* In3Ga2BAs6 (space group #156): SG4 atomic volume 23.8 Å^3/atom
* BaSiN2 (space group #122): r2SCAN meta-GGA E_f -1.31 eV/atom
* Ag2In4BiSbSe4 (space group #21): HSE06 hybrid DFT atomic volume 31.0 Å^3/atom
* C28H18N2O2 (space group #14): MN15 computed Eg^dir 2.640 eV [expt.: C28H18N2O2 (P21/c): optical gap 1.7 eV (film, UV-vis absorption edge)]